Calculated properties

- monocalcium aluminate (space group P21/m, No. 11): the RPA on the volume (on r²SCAN's orbitals) volume by the RPA 10.42 Å³ per atom; vs measured: CaAl2O4 (P21/c): volume 12.76 Å³/atom (diffraction)
- magnesium hexafluorostannate (space group R-3, No. 148): the RPA on the volume (on r²SCAN's orbitals) volume by the RPA 13.23 Å³ per atom